Co(NO3)2·2H2O [No. 14]; r²SCAN+U; ΔEf -0.82 eV atom⁻¹ [observed: Co(NO3)2(H2O)2 (phase not stated): formation enthalpy -1021.7 kJ/mol (298 K)]
Mo2SbS2 [No. 11]; a learned potential, quasi-harmonic to first order, on a structure that the potential relaxed and DFT didn't; average linear thermal expansion coefficient at 300 K (machine-learning potential) 6.9 10⁻⁶/K; MLIP-predicted mean CLTE, 300 K to 1000 K 7.3 10⁻⁶/K; Grüneisen γ (300 K, ML potential) 0.99; thermal pressure coefficient αK_T at 300 K (MLIP) 1.94 MPa/K
Fe2BiO [No. 11]; r²SCAN; ρ 7.57 g/cc; energy relative to competing phases 339 meV/atom; E_coh per atom 3.99 eV atom⁻¹; DOS at EF 0.38 per eV per atom
PbCu2TeS2 [Cmc21]; r²SCAN; ΔEf -0.28 eV atom⁻¹
LiCa2 [P4/nmm]; r²SCAN; shear modulus μ 10 GPa; tensile modulus 25 GPa
SrCu2Ga [R-3m]; r²SCAN; B0 61 GPa
Hf6Zn7 [R-3m], (01-15) surface; r²SCAN; vacuum work function 3.64 eV
Fe3Pd4 [No. 12]; r²SCAN; largest atomic magnetic moment 3.29 μB; saturation magnetic polarisation Js 1.26 T; modulus of the electron spin polarization P(EF) 55 %; ferromagnetic stabilization energy relative to the lowest competing magnetic order 20 meV per magnetic atom
τ7-Fe2Al3Si3; r²SCAN; mean atomic volume 13.0 A^3/atom [observed: volume 13.52 Å³/atom (294 K, diffraction)]
MgCdSn2As4 [No. 82]; r²SCAN+rVV10; shear modulus μ 25 GPa; tensile modulus 65 GPa
La3Ni2Cu3 [P-62m], double counting: fixed, bands: r2scan, kelvin: 600; r²SCAN+DMFT at 600 K with a fixed double counting, paramagnetic; Eg (DMFT, paramagnetic) 0.0 eV; DMFT quasiparticle mass enhancement m*/mb 1.05; maximum persistent local magnetic moment along one axis in the paramagnetic state (DMFT) 0.03 μB; largest instantaneous local magnetic moment along one axis from DMFT 0.95 μB
SrZn2N2 [No. 164]; HSEsol; calculated minimum direct band gap 1.76 eV; ρ 6.28 g/cc [observed: band gap 1.6 eV (powder)]
KAgSe [P4/nmm]; r²SCAN+rVV10; mean atomic volume 25.4 A^3/atom [observed: volume 25.84 Å³/atom (diffraction)]
VFeCo4Ga2 [No. 123]; r²SCAN; total magnetic moment per atom 0.00 Bohr magnetons per atom
Zr2Ni3Ga5 [Cmc21]; r²SCAN; ΔEf -0.58 eV atom⁻¹
Ba3LaH8 [No. 221]; PBE0; ρ 4.06 g/cc; energy relative to competing phases 60 meV/atom
magnesium hexafluorozirconate (MgZrF6) [No. 225]; diffusion Monte Carlo on cohesion (with LDA's fixed nodes); DMC cohesive energy 5.541 eV atom⁻¹
TiAl3C3 [No. 194]; PBEsol+DMFT at 600 K with a fixed double counting, paramagnetic; Eg (DMFT, paramagnetic) 0.0 eV; DMFT quasiparticle mass enhancement m*/mb 1.20; DMFT Sommerfeld coefficient Cel/T per formula unit 4.1 mJ/(mol K²); DMFT instantaneous local magnetic moment 1.554 μB; local magnetic moment at long times in dynamical mean-field theory 0.16 μB
ZrSe2Cl2 [No. 12]; r²SCAN+rVV10; ΔEf -1.59 eV atom⁻¹
TiPt [No. 129], spin-restricted; r²SCAN; B0 168 GPa
Ta2Cr2C3 [No. 12]; r²SCAN; bulk resistivity times mean free path, ρ0λ 25.4 10⁻¹⁶ Ω m²; resistivity × electron MFP, best axis 20.8 10⁻¹⁶ Ω m²; ρ0λ along the worst transport axis 40.2 10⁻¹⁶ Ω m²; charge-current spin polarization Pj (majority spin positive) 0.00 %
CsNaS [No. 129]; r²SCAN; B0 23 GPa
Ag2CdSnSe2S2 [C2]; r²SCAN; ΔEf -0.43 eV atom⁻¹
manganese monogermanide (MnGe) [No. 194]; r²SCAN; ΔEf -0.12 eV atom⁻¹